DFT (PBEsol) gives trigonal Zn4S3Se (No. 156) ([11-20] axis strained uniaxially by -2%) a calculated bandgap energy of 1.45 eV. HSE06@PBE gives cubic Al3GaSb4 (No. 215) ((001) biaxial strain, ε = +1%) a calculated bandgap energy of 0.93 eV. DFT (r2SCAN) predicts that rhombohedral tricobalt tellurate (Co3TeO6) (No. 146) (remark: not the ground state; doubtful: the gap is so narrow that the bands may be crossed or inverted) has a calculated bandgap energy of 0.12 eV. hybrid DFT (HSE06) predicts that orthorhombic K2LiVS4 (No. 70) ((001) biaxial strain, ε = +2%) has a calculated bandgap energy of 2.65 eV. GW (G0W0 from PBE) gives trigonal Al2AsSb (No. 156) ((0001) biaxial strain, ε = -3%) a calculated bandgap energy of 1.05 eV. DFT (r2SCAN) predicts that a two-dimensional crystal of Ti2Sn2MoSe10 has a calculated bandgap energy of 0.00 eV. DFT (r2SCAN) gives Hf2Zr2SnSe10 (R-3m) a calculated bandgap energy of 0.00 eV. r2SCAN+rVV10 predicts that tetragonal BaMnSb2 (No. 139) (at a pressure of 0.5 GPa) has a calculated bandgap energy of 0.00 eV. HSE06@PBE predicts that orthorhombic KLiH2O2 (No. 38) (at a pressure of 6 GPa) has a calculated bandgap energy of 5.28 eV. HSE06@PBE predicts that cubic NaCsGeCl6 (No. 216) has a calculated bandgap energy of 2.80 eV. HSE06@PBE gives InGa4AlN6 (Cm) (+2% uniaxial strain along [100], other dimensions held) a calculated bandgap energy of 2.74 eV. GW (G0W0 from PBE) gives orthorhombic SnZnO2 (No. 36) a calculated bandgap energy of 1.41 eV. HSE06@PBE gives rhombohedral InGaSeTe (No. 160) ((0001) biaxial strain, ε = +3%) a calculated bandgap energy of 0.00 eV. hybrid DFT (HSE06) predicts that tetragonal silver gallium sulfide (at a pressure of 4 GPa) has a calculated bandgap energy of 2.35 eV. In experiments on AgGaS2 (I-42d) at ambient pressure, the band gap is 2.7 eV (77 K, photoluminescence excitation). HSEsol predicts that cubic K2AuSbCl6 (No. 225) (cell parameters taken from K2AgSbCl6) has a calculated bandgap energy of 0.84 eV. PBE0 predicts that trigonal GeSi3 (No. 156) has a calculated bandgap energy of 1.78 eV. hybrid DFT (HSE06) predicts that monoclinic Hg3S2Se (No. 8) has a calculated bandgap energy of 0.17 eV. SCAN predicts that Ti2C (R-3m) (-1.5% biaxial strain in the (10-10) plane) has a calculated bandgap energy of 0.00 eV. DFT (LDA) predicts that cubic aluminum arsenide ((001) biaxial strain, ε = -1.5%) has a calculated bandgap energy of 1.28 eV. In experiments on unstrained AlAs (F-43m), the band gap is 2.16 eV. DFT (PBEsol) gives monoclinic ZrTi2O6 (No. 5) ((100) biaxial strain, ε = +0.75%) a calculated bandgap energy of 3.70 eV. PBE+D3(BJ) gives rhombohedral InGaSe2 (No. 160) ([11-20] axis strained uniaxially by +2.4%) a calculated bandgap energy of 0.19 eV. HSE06@PBE gives trigonal MgZn5O6 (No. 157) (-2.25% biaxial strain in (0001), no Poisson relaxation) a calculated bandgap energy of 2.96 eV. DFT (PBE) predicts that rhombohedral SnGe9 (No. 160) ([1-100] axis strained uniaxially by -1.2%) has a calculated bandgap energy of 0.00 eV. In experiments on Ge0.9Sn0.1 (alloy, Fd-3m), the smallest direct gap is 0.53 eV (film, 59 nm, 82 K, photovoltage spectroscopy). HSE06@PBE gives orthorhombic Mg2Zn2SeTe3 (No. 42) (uniaxially strained by -1.5% along [100], zero transverse strain) a calculated bandgap energy of 2.30 eV. HSE03 gives K2CuSbBr6 (Fm-3m) a calculated bandgap energy of 0.93 eV. GW (G0W0 from PBEsol) predicts that cubic sodium iodide (NaI) (No. 221) has a calculated bandgap energy of 3.99 eV. In experiments on NaI (Fm-3m), the band gap is 5.8 eV. DFT (PBEsol) predicts that orthorhombic Zr2HfTiO8 (No. 71) (+1.6% biaxial strain in (001), no Poisson relaxation) has a calculated bandgap energy of 2.45 eV. DFT (r2SCAN) predicts that monoclinic NbVWO8 (No. 8) has a calculated bandgap energy of 1.63 eV. DFT (PBE) gives orthorhombic BaSrZrPbO6 (No. 47) a calculated bandgap energy of 1.66 eV. PW91 gives AlCu (R-3m) (+2.4% uniaxial strain along [0001], other dimensions held) a calculated bandgap energy of 0.00 eV. Measurements on unstrained AlCu (body-centered orthorhombic) find a band gap of 0 eV (metallic, no gap). GW (G0W0 from PBE) predicts that rhombohedral sodium indate (NaInO2) (No. 166) ((0001) biaxial strain, ε = +2.4%) has a calculated bandgap energy of 2.97 eV. In the lab, unstrained NaInO2 (rhombohedral delafossite, R-3m) shows a band gap of 3.9 eV (powder, diffuse reflectance spectroscopy). DFT (PBEsol) predicts that tetragonal InAgO (No. 123) has a calculated bandgap energy of 0.00 eV.